| formula | space group | system | lab value | theory | cell volume per atom [Å³ per atom] |
|---|---|---|---|---|---|
| O₆SnSr₂Zr | P4/mmm | - | - | rigid-ion Morse (force field) | 14.0 |
| Cu3Zn3P4 | P-43m | - | - | PBE | 16.9 |
| BiSbSe₄Sn | R3m | - | - | LDA | 26.2 |
| Ir2NiAgAl8 | C222 | - | - | PBE | 15.9 |
| SeSn | P6₃/mmc | - | SeSn (Fm-3m): volume 27.27 Å³/atom (diffraction) | LDA | 25.9 |
| O3-NiO₂ | - | - | - | LDA+U | 9.9 |
| AlZn | Pm3̄m | - | - | PBEsol | 15.6 |
| ordered Sn₀.₅Ge₀.₅C₇ | P4̄m2 | +0.5% isotropic strain within the (001) plane | - | RPBE+D3 | 7.8 |
| cubic O₃PbTi | Pm3̄m | - | O3PbTi (P4mm): volume 12.63 Å³/atom (diffraction) | WC | 12.1 |
| Fe3NiP | Pm-3m | - | - | PBEsol | 13.5 |
| HfZrTi2O8 | C222 | +2.4% uniaxial strain along [001] | - | PBEsol | 12.7 |
| AgSeTe₂ | I4/mmm | uniaxial strain ε = -3% along [001] | - | WC | 25.2 |
| In2Ga2Se3Te | P3m1 | - | - | PET-OMat-S+D3(BJ) (machine-learned potential) | 28.2 |
| BInN₂ | P3m1 | at 6 GPa | - | LDA | 9.8 |
| AuBr | I41/amd | at 6 GPa | AuBr (I41/amd) at ambient pressure: volume 27.85 Å³/atom (diffraction) | PBE | 24.5 |
| Ba2Fe2OS2F2 | I4/mmm | - | volume 18.03 Å³/atom (diffraction) | PBEsol | 17.4 |